DFT results

LuMnO3 (P6_3cm) / GGA-PBEsol / cell volume per atom: 12 Å³/atom [observed: volume = 11.96 Å³/atom (293 K, diffraction)]
rocksalt LaP / r²SCAN / cell volume per atom: 28 Å³/atom [observed: volume = 27.34 Å³/atom (diffraction)]